formula; space group; system; method; remark; result; observed
In0.75Al0.25As0.3125P0.125Sb0.5625/Hg0.3125Mg0.6875Se0.1875Te0.8125 on MgSe0.1875Te0.8125(110); -; -; HSE06+SOC; -; "band offset VBM(In₀.₇₅Al₀.₂₅As₀.₃₁₂₅P₀.₁₂₅Sb₀.₅₆₂₅) − VBM(Hg₀.₃₁₂₅Mg₀.₆₈₇₅Se₀.₁₈₇₅Te₀.₈₁₂₅) 0.809 eV; calculated band gap E_g of In₀.₇₅Al₀.₂₅As₀.₃₁₂₅P₀.₁₂₅Sb₀.₅₆₂₅ 0.211 eV; calculated band gap E_g of Hg₀.₃₁₂₅Mg₀.₆₈₇₅Se₀.₁₈₇₅Te₀.₈₁₂₅ 1.58 eV"; -
Im-3m Nb(110) on Cmce KO(111), fit 3; -; -; r2SCAN+rVV10 with HSE06 band edges; this method failed a lab check: a barrier's change between two metals on one substrate; "Schottky barrier to the conduction band 3.30 eV; Schottky barrier to the valence band 0.940 eV"; -
Si/Si0.4375Ge0.5625 on Si0.25Ge0.75(001); -; -; HSE06+SOC; -; "band offset CBM(Si₀.₄₃₇₅Ge₀.₅₆₂₅) − CBM(Si) 0.501 eV; band offset VBM(Si) − VBM(Si₀.₄₃₇₅Ge₀.₅₆₂₅) -0.274 eV; calculated band gap E_g of Si 0.627 eV; calculated band gap E_g of Si₀.₄₃₇₅Ge₀.₅₆₂₅ 0.855 eV"; -
Pt2HfSi; Cmcm; partner: MgO(001); a learned potential, on a structure that it relaxed and DFT didn't; -; "interfacial adhesion work W_adh with MgO(001) (relaxed and evaluated with an ML potential, without DFT relaxation) 0.95 J/m²; wetting ratio with MgO(001) from a machine-learned potential (structure relaxed with that potential, not with DFT) 0.19; interfacial energy with MgO(001) from a machine-learning potential (structure relaxed with the potential, not DFT) 2.75 J/m²"; -
tetragonal TaO₂(100) on a rhombohedral GeSb₂Te₄(0001) substrate; -; -; r2SCAN+rVV10; this method failed a lab check: work of separation; interface separation energy 0.279 J/m²; -
monoclinic Bi₂In₄S₉(001) on an orthorhombic La₃TaO₇(001) substrate; -; -; r2SCAN+rVV10; -; shortest film–substrate distance 2.26 Å; -
tetragonal TiAl₃(101) on an orthorhombic Sr₂PdO₃(001) substrate; -; -; r2SCAN+rVV10; this method failed a lab check: work of separation; interface separation energy 1.77 J/m²; -
Im-3m W(110) on P63/mmc YCuO2(10-10); -; -; r2SCAN+rVV10; this method failed a lab check: work of separation; interface separation energy 1.76 J/m²; -
P43212 Cu2S(101) on Pm-3m SrTiO3(100); -; -; r2SCAN+rVV10; -; "interface separation energy 0.787 J/m²; shortest film–substrate distance 1.88 Å; interface dipole 1.94 eV"; -
cubic BaZrO₃(100)/orthorhombic SiSe₂(010) heterojunction; -; -; r2SCAN+rVV10 with HSE06 band edges; -; "band offset VBM(BaZrO₃) − VBM(SiSe₂) 0.452 eV; band offset CBM(BaZrO₃) − CBM(SiSe₂) 2.47 eV"; -
1L-WS₂ in contact with Pd(100); -; -; r2SCAN+rVV10 with HSE06 band edges; this method failed a lab check: a barrier's change between two contacts, against spectra; "Schottky barrier to the conduction band 1.08 eV; Schottky barrier to the valence band 0.983 eV"; -
a-HfO₂ with a BeTa metal gate; -; -; r2SCAN; a learned potential made the glass; "vacuum work function of the separated metal slab 4.05 eV; work of separation W_sep without relaxation 3.29 J/m²"; -
hexagonal Ti(0001) on a rocksaline MgMoN₂(0001) substrate; -; -; r2SCAN+rVV10; this method failed a lab check: work of separation; interface separation energy 2.03 J/m²; -
NiTeO₄; P2₁/c; (010)-oriented surface; r2SCAN; -; surface energy 1.14 J/m²; -
monoclinic MgGeO₃(110) on a TiSi2-type RuAl₂(111) substrate; -; -; r2SCAN+rVV10; -; "interface separation energy 1.32 J/m²; shortest film–substrate distance 1.74 Å; interface dipole -0.700 eV"; -
interface of CdTe with Zn₀.₃₇₅Mg₀.₆₂₅Te on a (001) CdTe substrate; -; -; HSE06+SOC; -; "band offset CBM(Zn₀.₃₇₅Mg₀.₆₂₅Te) − CBM(CdTe) 0.671 eV; band offset VBM(CdTe) − VBM(Zn₀.₃₇₅Mg₀.₆₂₅Te) 0.310 eV; calculated band gap E_g of CdTe 1.27 eV; calculated band gap E_g of Zn₀.₃₇₅Mg₀.₆₂₅Te 2.25 eV"; -
ordered Bi₂Se₁.₅S₁.₅; R3m; -; r2SCAN+D4; -; calculated electronic band gap 0.72 eV; -
Fm-3m LaS(100) on P63/mmc WS2(0001); -; -; r2SCAN+rVV10 with HSE06 band edges; this method failed a lab check: a barrier's change between two metals on one substrate; "Schottky barrier to the conduction band 0.418 eV; Schottky barrier to the valence band 1.09 eV"; -
cubic Pd₃Sn(100) deposited on tetragonal InGaSb₂(001) [zincblende (100)]; -; -; r2SCAN+rVV10 with HSE06 band edges; this method failed a lab check: a barrier's change between two metals on one substrate; "Schottky barrier to the conduction band 0.113 eV; Schottky barrier to the valence band -0.000934 eV"; -
Ta(110)/rock salt-type MgO(110) interface; -; -; r2SCAN+rVV10; this method failed a lab check: a work of adhesion's change between two substrates; "work of interfacial separation per unit area 2.28 J/m²; W_ad (capped at 2γ_metal) 2.28 J/m²; contact angle (CA) 102 deg"; -
Zn3SeS2; Cc; -; G0W0 with spin-orbit coupling; -; calculated electronic band gap 3.26 eV; -
tetragonal Mo₅Si₃(110) on a trigonal Te(101̄0) substrate; -; -; r2SCAN+rVV10; this method failed a lab check: work of separation; interface separation energy 2.58 J/m²; -
P63mc CdS(10-10) on Pm-3m BaZrO3(100); -; -; r2SCAN+rVV10; -; "interface separation energy 0.742 J/m²; shortest film–substrate distance 2.19 Å; interface dipole 2.48 eV"; -
monoclinic Co₂Al₉(001) on a cubic TiN(100) substrate, lattice match 2; -; -; r2SCAN+rVV10; -; "interface separation energy 1.81 J/m²; shortest film–substrate distance 1.90 Å; interfacial contact potential 1.62 eV"; -
rhombohedral RbHoO₂(0001)/tetragonal SnO₂(101) heterojunction; -; -; r2SCAN+rVV10 with HSE06 band edges; 4f levels left out; "band offset VBM(RbHoO₂) − VBM(SnO₂) 2.36 eV; band offset CBM(RbHoO₂) − CBM(SnO₂) 4.57 eV"; -
CsCl-type YbIn(110) on a cubic ZrO₂(110) substrate; -; -; r2SCAN+rVV10; this method failed a lab check: work of separation; interface separation energy 2.50 J/m²; -
hexagonal CdSe(112̄0) on an orthorhombic SrH₂(100) substrate; -; -; r2SCAN+rVV10; -; "interface separation energy 0.692 J/m²; shortest film–substrate distance 1.82 Å; interface dipole 0.635 eV"; -
Pm-3m ScAl3(100) on I-42d ZnSnSb2(100); -; -; r2SCAN+rVV10; -; "shortest film–substrate distance 2.53 Å; interface dipole -0.812 eV"; -
fcc Au(100) on an orthorhombic MgTe₂O₅(010) substrate; -; -; r2SCAN+rVV10; -; "shortest film–substrate distance 2.46 Å; interface dipole 0.489 eV"; -
Cr₃Sr₂As₂O₂; I4/mmm; -; r2SCAN; -; "maximum magnetic moment on an individual atom 3.13 μ_B; saturation magnetization 0.00 T; magnitude of the spin polarisation P at the Fermi energy 0.00 %; E(lowest non-FM order) − E(FM) -205 meV per magnetic atom"; ordered moment = 3.34 μB (for Cr, neutron powder diffraction)
tetragonal Sn(101) on a tetragonal NbP(103) substrate, lattice match 4; -; -; r2SCAN+rVV10; -; "interface separation energy 1.36 J/m²; shortest film–substrate distance 2.69 Å; interfacial contact potential -0.896 eV"; -
InAs(001) covered by NiSi₂; -; -; r2SCAN; -; energy per unit interface area 0.989 J/m²; -